LaNi4Cu (F-43m) by DFT (PBEsol) -> density of electronic states g(E) within roughly 0.4 eV on either side of the Fermi level 1.018 states/eV per atom
HfSn4Se10 (C2/m) by optB88-vdW -> calculated highest occupied to lowest unoccupied eigenvalue gap 0.032 eV
Hf6In2N (P-3m1), (0001) surface, 10.2 Å film by HISS -> calculated electronic band gap 0.00 eV
HfSnSe2Te2 (C2/m), (100) surface, 18.6 Å film by DFT (PBEsol) -> density of electronic states g(E) within roughly 0.2 eV on either side of the Fermi level 0.406 states/eV per atom
copper metasilicate (Pmma), Cl-on-O substitution (Cl_O) (2-fold site), 1-in-18 replacement by rVV10 (remark: not the ground state; doubtful) -> calculated maximum gap around the Fermi energy 0.917 eV; vs expt.: undoped CuSiO3 (dehydrated dioptase, R-3): band gap 3.52 eV (powder, 300 K, UV-VIS reflectance)
Zr6PtSb2 (P31m), Bi-on-Sb substitution (Bi_Sb), 1-in-12 replacement by DFT (PBEsol) -> density of electronic states g(E) within roughly 0.4 eV on either side of the Fermi level 0.728 states/eV per atom
La2Pd3Ge5 (C2/c), neutral antisite Ge on the Pd sublattice (Ge_Pd) (5-fold site), 40 atoms per supercell by r2SCAN meta-GGA -> average nearest-neighbor outward relaxation at the defect site 0.090 angstrom, largest atomic shift in the host crystal 0.148 angstrom
RuIr4Co3 (P4/mmm), (110) surface, 7.5 Å film by N12 -> magnetic moment 0.55 μ_B/atom
Co6PdNi (P3m1), (11-20) surface, 5.0 Å film by r2SCAN meta-GGA -> E_surf 2.22 J/m2
Fe2AlGe (Fm-3m) by DFT (PBEsol) -> density of electronic states g(E) within roughly 0.4 eV on either side of the Fermi level 0.873 states/eV per atom, maximum spin magnetic moment on a single atom 0.000 μB
Ca3Mg3In2Ga, (10-10)-oriented slab, slab thickness of about 14 Å, surface indexed in the ordered cell by HSE06 hybrid DFT -> calculated electronic band gap 0.00 eV
YPdGe2 (P2_1/m), (010) slab, film thickness 8.5 Å by optPBE-vdW (remark: doubtful: it includes the strain energy of another functional's geometry) -> E_surf 0.89 J/m2
VPd6Au2 (C2/m) by DFT (PBEsol) -> density of electronic states g(E) within roughly 0.4 eV on either side of the Fermi level 1.007 states/eV per atom, spin polarisation in the vicinity of the Fermi level 19.85 %, maximum spin magnetic moment on a single atom 0.708 μB
Pd6ZnSi (I4/mmm) by HSE03 -> calculated electronic band gap 0.00 eV
ordered W0.25Mo0.75S0.75Se1.25 (P1), neutral antisite Se on the S sublattice (Se_S) (site 3 of 3), 24-site supercell, all Δμ = 0 relative to the elemental phases by SevenNet-l3i5+D3(BJ) (machine-learned potential) -> formation enthalpy 0.52 eV
Pt5Pd2Zn (Pbam), Ag-on-Pd substitution (Ag_Pd), 1-in-8 replacement by DFT (PBEsol) -> density of electronic states g(E) within roughly 0.4 eV on either side of the Fermi level 1.063 states/eV per atom
ordered Sn0.4Ge0.6 (I4_1), neutral Ge interstitial (Ge_i), 30 atoms per supercell by HSE06 hybrid DFT -> density of electronic states g(E) within roughly 0.4 eV on either side of the Fermi level 0.116 states/eV per atom
AlGaSiO5 (Cmc2_1) by DFT (PBEsol) -> Hill shear modulus 94.75 GPa, E_VRH 248.3 GPa, highest zone-center phonon frequency of the computed cell 941.0 cm-1, excess enthalpy over a mechanical mixture of Cmcm Al2SiO5 and Cmcm Ga2SiO5 4.815 meV atom⁻¹, Poisson's ratio νH in the Hill approximation 0.310, polycrystalline longitudinal sound velocity 8.860 km s⁻¹
wurtsalt ZnZrN2 (P3m1), (11-20) slab, film thickness 4.9 Å by r²SCAN+rVV10 -> electron affinity χ 2.32 eV
Rh2Si (Pnma) by DFT-LDA -> density of electronic states g(E) within roughly 0.4 eV on either side of the Fermi level 0.673 states/eV per atom
Cu3Sn (P63/mmc), Re substituting for Sn, 1 in 6 by r²SCAN+SOC -> density of electronic states g(E) within roughly 0.4 eV on either side of the Fermi level 0.368 states/eV per atom
ordered In0.25Ga0.75As (Pm-3m) by MS-B86bl (remark: doubtful: the cell and its end members may not have kept one structure) -> excess enthalpy over a mechanical mixture of Fm-3m InAs and Fm-3m GaAs 35.55 meV atom⁻¹
Sn5Ge3Si4 (Pm), neutral Sn monovacancy (V_Sn) (site 2 of 5), 24 atoms per supercell by r2SCAN meta-GGA -> density of electronic states g(E) within roughly 0.4 eV on either side of the Fermi level 0.230 states/eV per atom
HfZr3NbN5 (I4mm), (110) slab, film thickness 9.0 Å by DFT (PBEsol) -> workfunction 2.42 eV
IrAsTe (Pca2_1) by HISS+SOC -> calculated minimum vertical band gap 2.092 eV
Fe2CoNi4 (R3m), (11-20) surface, 3.7 Å film by DFT (PBEsol) -> magnetic moment 1.47 μ_B/atom
ordered Hf2CSi0.5Ge0.5 (P-6m2), (11-20) slab, film thickness 6.5 Å by HSE06 hybrid DFT -> calculated electronic band gap 0.00 eV
Mg2ScZn (P4mm), Cd substituting for Zn, 1 in 8 by HSE06 hybrid DFT -> energy of substitution 0.14 eV
HfPt3Pd4 (Immm) by r2SCAN meta-GGA -> density of electronic states g(E) within roughly 0.2 eV on either side of the Fermi level 0.801 states/eV per atom
W3SeS5 (Cm) by r²SCAN+D3(BJ) -> compression modulus 60 GPa
RuCo2Cu2Al5 (Amm2) by HSE06 hybrid DFT -> density of electronic states g(E) within roughly 0.4 eV on either side of the Fermi level 0.185 states/eV per atom, spin polarisation in the vicinity of the Fermi level 11.98 %, maximum spin magnetic moment on a single atom 1.603 μB
antimony triselenide (P2_1/m), (010) slab, film thickness 6.0 Å by SOGGA -> VBM depth below vacuum 5.64 eV; vs expt.: Sb2Se3 (orthorhombic, Pbnm setting, Pnma): ionisation energy 5.13 eV ((100) face, XPS valence band edge and secondary electron cut-off)